First-principles data

DFT (r2SCAN) run on rhombohedral W2ZnC (#166) finished: density = 14.22 g/cm³, mean distance to the nearest neighbour = 2.298 Å, lattice constant a = 2.903 Å, lattice constant c = 21.37 Å, mean distance from the W site to its 3 nearest neighbours = 2.128 Å
DFT (PBEsol) run on orthorhombic Fe2Mn (#63) finished: density = 9.217 g/cm³, mean distance to the nearest neighbour = 2.413 Å, lattice constant a = 3.421 Å, lattice constant b = 10.25 Å, lattice constant c = 3.424 Å, mean distance from the Mn site to its 12 nearest neighbours = 2.420 Å
DFT (r2SCAN) run on tetragonal ordered Ba0.5Ca0.5Zr0.5Ti0.5O3 (#99) finished: density = 5.046 g/cm³, mean distance to the nearest neighbour = 2.093 Å, lattice constant a = 4.015 Å, lattice constant c = 8.419 Å, mean distance from the Ca site to its 8 nearest neighbours = 2.669 Å
DFT (PBEsol) run on trigonal CsCrS2O8 (#147) finished: density = 3.524 g/cm³, mean distance to the nearest neighbour = 1.652 Å, lattice constant a = 4.831 Å, lattice constant c = 8.789 Å, mean distance from the Cs site to its 6 nearest neighbours = 3.071 Å
DFT (r2SCAN) run on half-Heusler YNiBi (#216), (001) in-plane biaxial strain of +1% finished: density = 8.689 g/cm³, mean distance to the nearest neighbour = 2.808 Å, shortest distance from Bi to its first shell of neighbours = 2.808 Å, longest distance from Bi to its first shell of neighbours = 2.808 Å, strain normal to the (001) plane = -0.445 %
DFT (PBEsol) run on tetragonal Hf8V (#139) finished: density = 13.37 g/cm³, mean distance to the nearest neighbour = 2.910 Å, lattice constant a = 10.84 Å, lattice constant c = 3.127 Å, mean distance from the Hf site to its first shell of neighbours = 3.125 Å
DFT (r2SCAN) run on tetragonal RbCoC4O4 (#82) finished: density = 2.456 g/cm³, mean distance to the nearest neighbour = 1.403 Å, lattice constant a = 8.237 Å, lattice constant c = 5.110 Å, mean distance from the Rb site to its 4 nearest neighbours = 2.933 Å
DFT (PBEsol) run on Li2InBS4 (Ama2) finished: density = 3.008 g/cm³, mean distance to the nearest neighbour = 2.104 Å, lattice constant a = 7.843 Å, lattice constant b = 7.897 Å, lattice constant c = 9.546 Å
DFT (r2SCAN) run on rhombohedral HfAuF6 (#148) finished: density = 6.640 g/cm³, mean distance to the nearest neighbour = 2.027 Å, lattice constant a = 5.242 Å, lattice constant c = 15.43 Å, mean distance from the Au site to its 6 nearest neighbours = 2.258 Å
HSE06+D3 run on AlSF (Amm2) finished: density = 2.159 g/cm³, mean distance to the nearest neighbour = 1.824 Å, lattice constant a = 3.536 Å, lattice constant c = 5.772 Å, mean distance from the Al site to its first shell of neighbours = 1.655 Å
r2SCAN+D3(BJ) run on rhombohedral TiMoZrS3Se3 (#146) finished: density = 4.904 g/cm³, mean distance to the nearest neighbour = 2.487 Å, lattice constant a = 6.111 Å, lattice constant c = 17.84 Å, mean distance from the Mo site to its 6 nearest neighbours = 2.521 Å
DFT (PBEsol) run on La2AgSi2 (C2/m) finished: density = 6.272 g/cm³, mean distance to the nearest neighbour = 2.735 Å, lattice constant a = 11.03 Å, lattice constant b = 4.426 Å, lattice constant c = 11.05 Å, β of the conventional cell = 119.9 °
DFT (PBEsol) run on Ba3Pd2P4 (C2/m) finished: density = 5.985 g/cm³, mean distance to the nearest neighbour = 2.659 Å, lattice constant a = 11.77 Å, lattice constant b = 4.164 Å, lattice constant c = 8.499 Å, β of the conventional cell = 93.78 °
DFT (r2SCAN) run on K4CdZnSn2 (C2/m), C2/m order with 33% unlike pairs finished: density = 3.237 g/cm³, mean distance to the nearest neighbour = 3.183 Å, lattice constant a = 15.24 Å, lattice constant b = 10.88 Å, lattice constant c = 10.63 Å, β of the conventional cell = 93.94 °
DFT (PBEsol) run on orthorhombic Cs2CdSi (#63) finished: density = 4.357 g/cm³, mean distance to the nearest neighbour = 3.195 Å, lattice constant a = 11.43 Å, lattice constant b = 8.229 Å, lattice constant c = 6.588 Å, mean distance from the Cd site to its 2 nearest neighbours = 2.536 Å
HSE06+D3 run on monoclinic FeGaI6 (#8), at p = 2 GPa finished: density = 4.874 g/cm³, mean distance to the nearest neighbour = 2.509 Å, shortest distance from Ga to its first shell of neighbours = 2.477 Å, longest distance from Ga to its first shell of neighbours = 2.640 Å, change in volume = -20.06 %
DFT (r2SCAN) run on monoclinic SnHg2Mg3Se6 (#5) finished: density = 6.455 g/cm³, mean distance to the nearest neighbour = 2.751 Å, lattice constant a = 6.914 Å, lattice constant b = 12.15 Å, lattice constant c = 6.887 Å, β of the conventional cell = 108.5 °
DFT (r2SCAN) run on rhombohedral InLaS2 (#166) finished: density = 4.788 g/cm³, mean distance to the nearest neighbour = 2.695 Å, lattice constant a = 3.866 Å, lattice constant c = 25.55 Å, mean distance from the La site to its 2 nearest neighbours = 2.828 Å
DFT (r2SCAN) run on CrPS2 (C2/m) finished: density = 3.310 g/cm³, mean distance to the nearest neighbour = 2.370 Å, lattice constant a = 5.862 Å, lattice constant b = 3.383 Å, lattice constant c = 15.02 Å, β of the conventional cell = 97.57 °
r2SCAN+rVV10 run on cubic CO2 (#225), at p = 6 GPa finished: density = 3.418 g/cm³, mean distance to the nearest neighbour = 1.908 Å, shortest distance from C to another atom = 1.908 Å [expt.: CO2 (solid, Pa-3) at ambient pressure: density 1522 kg/m³ (213 K)]
DFT (r2SCAN) run on rhombohedral B2AsBi (#160) finished: density = 7.423 g/cm³, mean distance to the nearest neighbour = 2.158 Å, lattice constant a = 3.639 Å, lattice constant c = 35.75 Å, mean distance from the Bi site to its 4 nearest neighbours = 2.302 Å
DFT (PBEsol) run on tetragonal Cu2RhCo4Ni (#123) finished: density = 9.773 g/cm³, mean distance to the nearest neighbour = 2.477 Å, lattice constant a = 3.503 Å, lattice constant c = 7.263 Å, mean distance from the Cu site to its 12 nearest neighbours = 2.508 Å
r2SCAN+rVV10 run on monoclinic SnTiPt2Se8 (#10) finished: density = 7.043 g/cm³, mean distance to the nearest neighbour = 2.543 Å, lattice constant a = 6.376 Å, lattice constant b = 3.700 Å, lattice constant c = 11.88 Å, β of the conventional cell = 91.05 °
HSE06+D3 run on orthorhombic Cl (#64) finished: density = 1.867 g/cm³, mean distance to the nearest neighbour = 1.971 Å, lattice constant b = 4.471 Å, lattice constant c = 8.386 Å, shortest distance from Cl to another atom = 1.971 Å [expt.: density 2.038 g/cm³ (solid, solid at melting point), a = 6.29, b = 4.5, c = 8.21 Å (diffraction, on the paper's own axes)]